DFT results

Task: estimate the r²SCAN result for CsTmSiS4 (space group P212121).
Answer: atomic volume 26.7 Å³/atom
When it is measured, the volume is 26.38 Å³/atom (diffraction).

Q: What does r²SCAN+rVV10 give for Ba2Sc2Ge2O (space group I4/mmm)?
A: The atomic volume is 24.4 Å³/atom.

Q: What does r²SCAN give for Hf3N2 (space group P-3m1)?
A: The atomic volume is 13.8 Å³/atom.

Task: estimate the r²SCAN+rVV10 result for BaZnOS (space group Cmcm).
Answer: atomic volume 19.2 Å³/atom
As measured, it has a volume of 19.47 Å³/atom (240 K, diffraction).

Q: What does r²SCAN+rVV10 give for NiSO4 (space group Cmcm)?
A: The atomic volume is 10.4 Å³/atom.
As measured, it has a volume of 10.68 Å³/atom (diffraction).

Task: estimate the r²SCAN+rVV10 result for Sr8MgMn15Sb16 (space group Cm).
Answer: atomic volume 27.9 Å³/atom

Q: What does r²SCAN give for Fe2Be (space group I4/mcm)?
A: The atomic volume is 10.2 Å³/atom.

Q: What does r²SCAN give for MgCdGe (space group P-62m)?
A: The atomic volume is 20.6 Å³/atom.

Q: What does r²SCAN give for ZnGa2O4 (space group R-3)?
A: The atomic volume is 13.1 Å³/atom.

Task: estimate the r²SCAN+rVV10 result for Sn23Ge8RuTe32 (space group Cm).
Answer: atomic volume 30.6 Å³/atom

Q: What does r²SCAN give for Cu2ZnSnSe3S (space group P1)?
A: The atomic volume is 22.2 Å³/atom.

Q: What does r²SCAN+rVV10 give for PdBr (space group R-3m)?
A: The atomic volume is 21.9 Å³/atom.

Task: estimate the r²SCAN result for LuAsTe (space group Pnma).
Answer: atomic volume 24.2 Å³/atom

Task: estimate the r²SCAN+U+rVV10 result for CuFeO3 (space group R-3).
Answer: atomic volume 9.7 Å³/atom

Task: estimate the r²SCAN result for Ta4Nb3W (space group P4/mmm).
Answer: atomic volume 17.7 Å³/atom

Q: What does HSEsol give for Li7FeTa8O24 (space group P1)?
A: The atomic volume is 10.2 Å³/atom.